Within HSE06, cubic HfRh (No. 221) is found to have a magnetization M of 0.17 μ_B/atom. Measurements on GaP (F-43m) find a highest zone-centre phonon of 367 cm⁻¹ (zinc blende, Raman spectroscopy). zinc-blende GaP (F-43m) was studied in r2SCAN+D4 (remark: without LO-TO splitting), where its highest Γ-point phonon frequency equals 365 cm⁻¹. Experiment gives CsSe3YZn (Cmcm) an optical gap of 2.29 eV (orthorhombic, (001) face). orthorhombic CsSe3YZn (No. 63) was studied in RPBE, where its calculated bandgap energy equals 2.23 eV. Measurements on BiITe (P3m1) find an optical gap of 0.45 eV (295 K, indirect edge, includes energy of participating phonon, absorption edge). Within vdW-DF2, trigonal BiITe (No. 156) is found to have a calculated bandgap energy of 1.04 eV. sulvanite Cu3S4V was studied in PBE, where its enthalpy of formation equals -0.62 eV/atom. Experimentally, CdCsTe3Tm (Cmcm) has a volume of 36.54 Å³/atom (293 K, diffraction). orthorhombic CdCsTe3Tm (No. 63) was studied in rev-vdW-DF2, where its V/N equals 36.2 Å^3/atom. Experimentally, FNa (Fm-3m) has a band gap of 11.6 eV (NaCl structure). rock-salt FNa (No. 225) (using the r²SCAN-relaxed structure) was studied in QSGW with the vertex, where its calculated bandgap energy equals 13.07 eV. In experiments on Cr2O4Zn (Fd-3m), the formation enthalpy is -1548.1 kJ/mol (298 K). Within rVV10, zincochromite (Cr2O4Zn) is found to have an enthalpy of formation of -2.05 eV/atom. When BH4Na (P42/nmc) is measured, the bulk modulus is 22.2 GPa (tetragonal). tetragonal BH4Na (No. 137) was studied in r2SCANh, where its incompressibility equals 22 GPa. In the lab, NiZr (Cmcm) shows a formation enthalpy of -97.1 kJ/mol (powder, calorimetry). CrB-type NiZr was studied in PBEsol, where its enthalpy of formation equals -0.48 eV/atom. When NiTe2 (P-3m1) is measured, the formation enthalpy is -21 kcal/mol (298 K). Within LDA, 1T-NiTe2 (P-3m1) is found to have an enthalpy of formation of -0.27 eV/atom. Experimentally, F2HK (I4/mcm) has a formation enthalpy of -920 kJ/mol (298 K). alpha-F2HK was studied in PET-OMat (a learned potential that was trained on PBE), at its own relaxed structure and not DFT's, where its enthalpy of formation equals -2.28 eV/atom. Fe2MnGa (Fm-3m) was studied in r2SCAN+D4 (remark: in its own antiferromagnetic order), where its magnetization M equals 0.00 μ_B/atom. orthorhombic InNaO6Te2 (No. 61) (using the r²SCAN-relaxed structure) was studied in r2SCAN0, where its calculated minimum vertical gap between the valence and conduction bands equals 5.34 eV. Within PBE, Mn3Ta2O8 (I41/a) (remark: in its own antiferromagnetic order) is found to have a magnetization M of 0.00 μ_B/atom. Experiment gives Ba0.6Sr0.4TiO3 (alloy, Pm-3m) an optical gap of 3.1 eV (ceramic, UV-vis absorption). Ba3Sr2Ti5O15 (C2/m) (on the r2SCAN structure) was studied in DD-RSH-CAM with spin-orbit coupling, where its calculated bandgap energy equals 4.11 eV. In experiments on Bi2Te3 (R-3m), the C33 is 47.68 GPa (single crystal, 300 K, sound velocity), the C44 is 25 GPa (Brillouin scattering near the c axis) and the C66 is 23.35 GPa (single crystal, 300 K, sound velocity). Within rVV10, rhombohedral Bi2Te3 (R-3m) is found to have a C33 of 37.2 GPa, a C44 of 22.4 GPa and a C66 of 23.3 GPa. As measured, NaO6ScSe2 (Pnma) has an optical gap of 5.5 eV (298 K, UV-vis diffuse reflectance). orthorhombic NaO6ScSe2 (No. 62) was studied in HSEsol, where its calculated bandgap energy equals 5.35 eV. Within B3LYP, monoclinic GeK4P4S12 (No. 15) (remark: it relaxed far from the starting structure) is found to have a lattice parameter along the a axis of 13.702 Å, a lattice parameter b of 8.331 Å, a c of 24.596 Å and an angle between the a and c axes of 104.44 degrees. Measurements on Cr2Nb (Fd-3m) find a shear modulus of 79.6 GPa (experiment quoted from Chu et al. 1995), a Young's modulus of 220 GPa (Laves, 298 K, approximate value) and a Poisson's ratio of 0.34 (experiment quoted from Chu et al. 1995). Within RPBE, C15 Cr2Nb is found to have an isotropic shear modulus of 63.6 GPa, an isotropic Young's modulus of 174 GPa, an orientation-averaged Poisson's ratio of 0.367, a C11 of 291 GPa, a C12 of 180 GPa and a C13 of 180 GPa. Within HSEsol, Heusler AlHfNi2 is found to have a spin moment at the Ni site of 0.25 Bohr magnetons. rhombohedral CrF3 (No. 167) was studied in vdW-DF2, where its V/N equals 12.5 Å^3/atom. higher manganese silicide Mn15Si26 was studied in PBE+D3, where its magnetization M equals 0.00 μ_B/atom. Measurements on HgCl (I4/mmm) find a band gap of 3.5 eV. Within QSGW, HgCl (I4/mmm) (on the r2SCAN+rVV10 structure) is found to have a calculated bandgap energy of 4.55 eV. Experiment gives AgIO3 (Pca21) a band gap of 3.4 eV (approximate value). orthorhombic AgIO3 (No. 29) (geometry optimized at the r²SCAN+rVV10 level) was studied in HLE17, where its calculated bandgap energy equals 3.21 eV. Within HSEsol, cubic HoNiSb (No. 216) (remark: 4f levels left out) is found to have a calculated minimum vertical gap between the valence and conduction bands of 1.60 eV. Within r2SCAN with independent particles and HSE06's gap, chalcopyrite As2CdSi (No. 122) (using the r²SCAN-relaxed structure) (remark: at long wavelengths) is found to have a refr. index of 3.27 and a refractive index anisotropy (Δn) of 0.0207. As measured, LaOCl (P4/nmm) has a formation enthalpy of -1005 kJ/mol (powder, 298 K, LaCl3 hydrolysis equilibrium with La solution calorimetry). Within HSE06+D3, tetragonal LaOCl (P4/nmm) is found to have an enthalpy of formation of -3.46 eV/atom. Experimentally, In2Te3 (F-43m) has a formation enthalpy of -47.4 kcal/mol (298 K, combustion calorimetry). Within HSE06, orthorhombic In2Te3 (No. 44) is found to have an enthalpy of formation of -0.43 eV/atom. Measurements on B2Mg3O6 (Pnnm) find a static permittivity of 7.2 (powder, microwave dielectric measurement). orthorhombic B2Mg3O6 (No. 58) was studied in LDA, where its static relative permittivity equals 7.2. Experimentally, PSi (Cmc21) has a volume of 20.64 Å³/atom (293 K, diffraction). orthorhombic PSi (No. 36) was studied in PBE0, where its V/N equals 23.3 Å^3/atom. monoclinic Cl5Pb2Rb (No. 14) was studied in rev-vdW-DF2, where its V/N equals 28.1 Å^3/atom.